DFT results

v2-sregTM run on D03 Ni₃Sn finished: theoretical band gap = 0.0 eV [lab value: Ni3Sn (P63/mmc): band gap = 0 eV (metallic, no gap)]